DFT results

YAl2GaN4 (space group No. 65) (biaxially strained by +3% in the (010) plane) was studied in DFT-PBE, where its elastic strain energy equals 11.11 meV atom⁻¹ and its average in-plane stress (σ_xx + σ_yy)/2 (tensile > 0) equals 5.373 GPa.
In the lab, CsF (Fm-3m) shows a volume of 27.11 Å³/atom (diffraction). Within DFT (r2SCAN), rock-salt CsF (space group No. 225) is found to have an atomic volume of 27.2 A^3/atom.
CoNi3Ge2Si2 (space group No. 99) was studied in DFT (LDA) (remark: doubtful: it includes the strain energy of another functional's geometry), where its heat of formation equals -0.31 eV atom⁻¹.
Measurements on BaZrO3 (cubic perovskite, Pm-3m) at ambient pressure find a = 4.182 Å and a density of 6.23 g/cm³ (theoretical density). cubic BaZrO3 (space group Pm-3m) (at 1.5 GPa) was studied in DFT-PBE, where its lattice parameter a equals 4.214 Å, its ρ_calc equals 6.135 g/cm3, its average nearest-neighbor distance equals 2.282 Å, its shortest center-to-vertex distance in the Ba coordination polyhedron equals 2.980 Å, its longest Ba bond length in the first coordination shell equals 2.980 Å and its dilatation ΔV/V equals -0.975 %.
ordered Ge0.5Si2.5N4 (space group No. 166) was studied in PBEsol+D3(BJ), where its computed energy gap equals 2.40 eV.
MnP-type PtGe (space group No. 62) (biaxially strained by -2.4% in the (001) plane) was studied in MACE-MPA-0 (machine-learned potential), where its elastic strain energy equals 12.25 meV atom⁻¹ and its average in-plane stress (σ_xx + σ_yy)/2 (tensile > 0) equals -4.999 GPa.
Within PBE+D3(BJ), MgHgCl4 (space group P-4m2) is found to have an atomic volume of 27.1 A^3/atom.
Within DFT-PBEsol, SnSi3CGe3 (space group Cm) (-1.5% biaxial strain in the (001) plane) is found to have a lattice parameter a of 12.37 Å, a lattice parameter b of 3.783 Å, a c-axis length of 6.688 Å, a ρ_calc of 4.652 g/cm3, an average nearest-neighbor distance of 2.174 Å and a shortest center-to-vertex distance in the Si coordination polyhedron of 1.886 Å.
Within hybrid DFT (HSE06), KLaTi2O6 (space group No. 38) is found to have a computed lowest direct bandgap of 3.922 eV.
NaNbS2 (space group No. 194) was studied in HSE06@PBE, where its computed energy gap equals 0.99 eV.
Within DFT-PBE, Sn2W2S7Se (space group No. 6) is found to have a DOS near E_F (about ±0.4 eV) of 0.343 states/eV per atom.
Ba2BiTaO6 (space group No. 148) (biaxially strained by -2% in the (0001) plane) was studied in DFT-PBE, where its lattice parameter a equals 6.025 Å, its c-axis length equals 15.18 Å, its ρ_calc equals 7.939 g/cm3, its average nearest-neighbor distance equals 2.179 Å, its shortest center-to-vertex distance in the O coordination polyhedron equals 2.005 Å and its longest O bond length in the first coordination shell equals 2.005 Å.
KLaHf2O6 (space group No. 12) was studied in DFT-PBE, where its atomic volume equals 19.2 A^3/atom.
W4GaS8 (space group No. 216) was studied in GFN1-xTB (tight binding) (remark: doubtful: the average over energy may be far from the value at the Fermi level itself, and can even change the other way), where its DOS near E_F (about ±0.4 eV) equals 0.393 states/eV per atom.
YAlN2 (space group No. 123) (at 3 GPa) was studied in DFT (LDA), where its incompressibility equals 209 GPa.
ordered ZnS0.5Se0.5 (space group No. 156) (+4.5% (0001) biaxial strain, out-of-plane dimension fixed) was studied in DFT-PBEsol (remark: without LO-TO splitting), where its highest-frequency Γ mode without LO–TO splitting equals 307 cm^-1.